DFT results

| crystal | symmetry | method | remark | result | experiment |
|---|---|---|---|---|---|
| hexagonal GdAlSi | P-6m2 | DFT-r2SCAN | - | largest atomic moment 7.12 μB; magnetisation 0.00 T; size of the spin polarisation at Fermi level 0.0 %; lead of parallel spins over the best other order -22 meV per magnetic atom | - |
| trigonal NiRh2Te6 | P-31m | DFT-r2SCAN | - | formation energy -0.38 eV per atom | - |
| cubic NaSbF6 | Fm-3m | DFT-r2SCAN | - | net magnetic moment 0.00 μB per atom | - |
| tetragonal ZnBeTe2 | I-42d | DD-r2SCANH with spin-orbit coupling | - | computed band gap 2.72 eV | - |
| trigonal TlAcI | P-3m1 | vdW-DF-cx | - | net magnetic moment 0.00 μB per atom | - |
| Sc2(HPO3)3 | P63/m | DFT-r2SCAN | - | formation energy -2.42 eV per atom | - |
| (10-10)-oriented hexagonal CePd2Ga3 surface | P6/mmm | RPBE | - | energy of CH4's fragments side by side in RPBE 0.67 eV | - |
| Ga-doped Ge (10^19.8 cm⁻³) grown at 900 °C | - | HSE (25% exact exchange in Si, 33% in Ge) defect energies with mass action | in holes, at the solubility limit | log10 of the doping limit per cm³ 20.72 | - |
| C15 LaOs2 | Fd-3m | DFT-r2SCAN | - | volume 19.2 Å³ per atom | volume = 19.29 Å³/atom (diffraction) |
| TaReO6 | R3 | DFT-HSE06 | - | computed least direct gap 2.73 eV | - |
| hexagonal BaPb2Tm6S12 | P-6 | DFT-r2SCAN | 4f moments left out | net magnetic moment 0.00 μB per atom | - |
| monoclinic Ba2AuO2I | C2/m | r2SCAN+rVV10 | - | formation energy -2.06 eV per atom | - |